DFT results

compound & symmetry & case & method & remark & result & observed \\
\hline
HfNF & F-43m & -2.4% uniaxial strain along [111] & PBEsol & without LO-TO splitting & highest zone-center phonon 554 cm⁻¹ & - \\
BiI3 & P-3 & +2.4% biaxial strain in the (0001) plane & PBE+D3(BJ) & - & electron effective mass 0.60 electron masses & - \\
CaCu5-type LaCo5 & P6/mmm & - & r²SCAN+rVV10 & - & density of states within about 0.2 eV of the Fermi level 1.331 states/eV per atom; spin polarisation near the Fermi level -77.95 %; largest spin moment on one atom 1.758 μB & ordered moment = 1.76 μB (for Co, 293 K, time-of-flight neutron powder diffraction) \\
V4NbC5 & I4/mmm & - & PET-OMat-S (machine-learned potential) & - & formation energy -0.43 eV per atom & - \\
Tl3InGa2C3 & P-62m & - & PET-MAD-S 1.6 (machine-learned potential) & - & volume 19.7 Å³ per atom & - \\
NaLiS2 & P3m1 & +1.5% biaxial strain in the (0001) plane & HSE06@PBE & - & theoretical smallest direct gap 2.342 eV & - \\
Ge2Si & I-4m2 & +2% biaxial strain in the (001) plane & GFN1-xTB (tight binding) & - & volume 24.0 Å³ per atom & - \\
InGaAlSb3 & #156 & uniaxially strained by +1.5% along [1-100] & PBEsol & - & lattice constant a 4.471 Å; lattice constant c 10.84 Å; density 5.158 g/cm³; mean distance to the nearest neighbour 2.684 Å; shortest distance from Sb to its first shell of neighbours 2.658 Å; longest distance from Sb to its first shell of neighbours 2.811 Å & - \\
NaLiTaNbS6 & #146 & - & PBE & - & formation energy -0.94 eV per atom & - \\
CuBi & P63/mmc & +1.2% uniaxial strain along [1-100] & PET-MAD-S 1.6 (machine-learned potential) & - & lowest optical phonon at the zone centre (negative if imaginary) 56.58 cm⁻¹ & - \\
CoCl2 & #164 & - & r²SCAN+rVV10 & doubtful & hole mass (harmonic mean over directions) 8.699 m_e & - \\
CaCu2Ge2 & #139 & - & SevenNet-0 (machine-learned potential) & - & volume 17.7 Å³ per atom & - \\
SnGe & #216 & - & rev-vdW-DF2 & - & bulk modulus 43 GPa & - \\
MnFe2Co & R-3m & +2% uniaxial strain along [11-20] & MEAM (force field) & - & energy relative to the unstrained cell 1.999 meV/atom; uniaxial stress, positive in tension 2.595 GPa & - \\
CoPtGe2 & #4 & - & LDA & without LO-TO splitting & highest zone-center phonon 280 cm⁻¹ & - \\
BePbSSe & #156 & - & TPSS & - & hole mass (harmonic mean over directions) 0.434 m_e & - \\